Calculated properties

## CoAl (space group P-6m2)
DFT-PBEsol results
lattice constant a: 2.704 Å
lattice constant c: 3.755 Å
density: 5.999 g/cm³
mean distance to the nearest neighbour: 2.442 Å
experimental value: CoAl (B2, Pm-3m): density = 6.14 g/cm³ (from lattice parameters)

## tetragonal La3Mn3Al2C2 (space group P-4m2, no. 115)
DFT (LDA) results
theoretical band gap: 0.0 eV

## monoclinic iron phosphorus trisulfide (space group C2/m, no. 12), ε_biax = +2.4% in the (001) plane
DFT-HSE06 results
remark: not the ground state
magnetic moment: 0.0 μB/atom

## BiScO3 (space group R3c), -1.5% biaxial strain in the (0001) plane
GW (G₀W₀@PBEsol) results
theoretical band gap: 4.0 eV

## hexagonal palladium silicide (space group P6_3/mmc, no. 194)
PET-OMat-S (machine-learned potential) results
remark: without LO-TO splitting
highest zone-center phonon: 321 cm-1

## LaScO3 (space group P3m1)
PET-OMat-S (machine-learned potential) results
volume: 14 Å³/atom
experimental value: LaScO3 (Pnma): volume = 13.31 Å³/atom (diffraction)

## ZrMo2SnS8 (space group P2)
GFN1-xTB (tight binding) results
remark: doubtful: it relaxed to a cell whose proportions differ from the given one's by over 8%
lowest optical phonon at the zone centre (negative if imaginary): -212.0 cm⁻¹

## Ag2BaMgP2O8 (space group P-3m1)
SevenNet-0+D3(BJ) (machine-learned potential) results
elastic constant C44: 28.56 GPa
Poisson's ratio (Hill average): 0.343
longitudinal speed of sound in a polycrystal: 5.146 km/s
transverse speed of sound in a polycrystal: 2.514 km/s
elastic Debye temperature: 360.7 K

## HfSSe, two-dimensional structure
DFT-PBE results
mean in-plane Young's modulus of the sheet: 71.74 N/m

## rock-salt niobium carbide (space group Fm-3m, no. 225)
DFT-PBE results
density of states within about 0.2 eV of the Fermi level: 0.362 states/eV per atom
mean Fermi velocity: 8.181 10⁵ m/s

## Hf5CN4 (space group R-3m), +3% biaxial strain in the (0001) plane, other dimensions held
DFT-PBEsol results
mean distance to the nearest neighbour: 2.291 Å
shortest distance from N to its first shell of neighbours: 2.285 Å
longest distance from N to its first shell of neighbours: 2.346 Å

## hexagonal Pt6Si2Ge (space group P-6, no. 174)
PET-OMat-S (machine-learned potential) results
volume: 15 Å³/atom